First-principles data

[PBE0] LaSbO3 (Pnma): calculated minimum direct band gap = 4.50 eV, bandgap calculated with spin–orbit coupling (SOC) = 4.08 eV, theoretical density = 6.08 g/cm^3, energy above the convex hull of competing phases = 123 meV per atom
[hybrid DFT (HSE06)] Os2SiS3 (P-1): calculated minimum direct band gap = 0.70 eV, bandgap calculated with spin–orbit coupling (SOC) = 0.43 eV
[hybrid DFT (HSE06)] V4Mg5O9 (P-31m): calculated minimum direct band gap = 3.13 eV
[hybrid DFT (HSE06)] ZnAgAsO4 (P6_3): calculated minimum direct band gap = 2.80 eV, bandgap calculated with spin–orbit coupling (SOC) = 2.73 eV
[hybrid DFT (HSE06)] InSiO6As (C2): calculated minimum direct band gap = 4.93 eV, bandgap calculated with spin–orbit coupling (SOC) = 4.83 eV, theoretical density = 4.38 g/cm^3, energy above the convex hull of competing phases = 55 meV per atom
[hybrid DFT (HSE06)] CuAgSiS3 (Cc): calculated minimum direct band gap = 2.79 eV, bandgap calculated with spin–orbit coupling (SOC) = 2.52 eV, theoretical density = 4.17 g/cm^3, energy above the convex hull of competing phases = 9 meV per atom
[r2SCANh] Li3SiS (R-3m): calculated minimum direct band gap = 2.52 eV, theoretical density = 1.68 g/cm^3, energy above the convex hull of competing phases = 30 meV per atom
[hybrid DFT (HSE06)] AsS3 (P4_132): calculated minimum direct band gap = 3.38 eV
[hybrid DFT (HSE06)] Li3SbTe3 (Pna2_1): calculated minimum direct band gap = 2.18 eV, bandgap calculated with spin–orbit coupling (SOC) = 1.94 eV
[hybrid DFT (HSE06)] MgSc4(SH)2S6 (Imm2): calculated minimum direct band gap = 2.51 eV
[hybrid DFT (HSE06)] Re2La2Ca2O9 (P321): calculated minimum direct band gap = 2.53 eV, theoretical density = 6.96 g/cm^3, energy above the convex hull of competing phases = 118 meV per atom
[hybrid DFT (HSE06)] HgBe4Po4Te (I-4): calculated minimum direct band gap = 1.84 eV, bandgap calculated with spin–orbit coupling (SOC) = 1.07 eV
[DFT (r2SCAN)] spinel Sc2MgSe4: calculated minimum direct band gap = 1.53 eV; vs experimental value: band gap = 2.3 eV (powder, optical absorption)
[hybrid DFT (HSE06)] NbLi2NaSi4O12 (C2): calculated minimum direct band gap = 6.07 eV
[hybrid DFT (HSE06)] CuLu2CsTeSe3 (Cmcm): calculated minimum direct band gap = 1.50 eV, bandgap calculated with spin–orbit coupling (SOC) = 1.27 eV
[hybrid DFT (HSE06)] Ga3LaCaOS6 (P2_1): calculated minimum direct band gap = 3.86 eV, bandgap calculated with spin–orbit coupling (SOC) = 3.82 eV, theoretical density = 3.75 g/cm^3, energy above the convex hull of competing phases = -7 meV per atom
[hybrid DFT (HSE06)] Mg3ZnO4 (I-43m): calculated minimum direct band gap = 5.58 eV
[r2SCAN+rVV10] Be3CdTe4 (P-43m): calculated minimum direct band gap = 2.23 eV
[hybrid DFT (HSE06)] Al3Ba2Li3K2As6 (P-4m2): calculated minimum direct band gap = 1.27 eV
[HSEsol] AlBe2GeSiN5 (Cc): calculated minimum direct band gap = 6.11 eV, bandgap calculated with spin–orbit coupling (SOC) = 6.10 eV, theoretical density = 4.01 g/cm^3, energy above the convex hull of competing phases = 25 meV per atom
[hybrid DFT (HSE06)] Tl3AsSe3 (R3m): calculated minimum direct band gap = 1.02 eV, bandgap calculated with spin–orbit coupling (SOC) = 0.92 eV; vs experimental value: band gap = 1.3 eV
[hybrid DFT (HSE06)] NiAs-type MgSe (P6_3/mmc): calculated minimum direct band gap = 3.46 eV; vs experimental value: MgSe (zincblende, F-43m): band gap = 4.0 eV
[hybrid DFT (HSE06)] AlCuCs2Cl5F (P-1): calculated minimum direct band gap = 4.88 eV, bandgap calculated with spin–orbit coupling (SOC) = 4.78 eV, theoretical density = 2.46 g/cm^3, energy above the convex hull of competing phases = 26 meV per atom
[hybrid DFT (HSE06)] AlMg3Sb2P (C222_1): calculated minimum direct band gap = 1.24 eV, bandgap calculated with spin–orbit coupling (SOC) = 1.03 eV